According to r2SCAN, orthorhombic Na2FeC5N6H4O3 (Pnnm) (biaxially strained by -3% in the (001) plane) (remark: without LO-TO splitting) has a top zone-centre optical mode of 3792 cm^-1. When unstrained Na2FeC5N6H4O3 (Pnnm) is measured, the highest zone-centre phonon is 3630 cm⁻¹ (FTIR).
According to r2SCAN, NiCu2In3 (P3m1) (on the lattice of NiAg2In3) has an electronic DOS in a window of about ±0.2 eV centered on the Fermi energy of 0.434 states/eV per atom.
According to PBEsol, orthorhombic beryllium zinc telluride BeZn2Te3 (Cmc2_1) has a volume of 26 Å3/atom.
According to HSE06, orthorhombic Cs4Sr2Cl4IBr3 (Amm2) (remark: doubtful) has a reflectance R at λ = 589 nm of 6.169 %, a real part of the complex refractive index at 589 nm of 1.661, an extinction coefficient at 589 nm of 0.000 and an extinction coefficient at 193 nm of 0.246.